GaZnCsAs2 (Pnma) by HSE06+D3 → computed band gap 0.9 eV
Zn3GeP2Se2 (I-42d) by HSE06 hybrid DFT → computed band gap 1.6 eV
NaAsS2 (Cc) by DD-r2SCANH with spin-orbit coupling → computed band gap 2.7 eV [experimental value: NaAsS2 (P21/c): band gap 2.23 eV]
WTaSi4 (F222) by r2SCANh → computed band gap 0.0 eV
CdPrRbS3 (Cmcm) by HSE06 hybrid DFT (remark: 4f levels left out) → computed band gap 3.4 eV
BaHfS3 (Pnma) by HSE06 hybrid DFT → computed band gap 2.0 eV
Na2S3 (C2/c) by DD-r2SCANH → computed band gap 2.8 eV
Na12Sr2CaC9N18 (P-3m1) by HSE06 hybrid DFT → computed band gap 4.4 eV
Be4SeS3 (P-43m) by HSE06 hybrid DFT → computed band gap 3.6 eV
SnRb4CsP3 (P21/c) by HSE06 hybrid DFT → computed band gap 1.5 eV
ScAsSe2S (P63/m) by evGW0 → computed band gap 2.0 eV
LiAlN4 (Pmn21) by HSE06 hybrid DFT → computed band gap 4.0 eV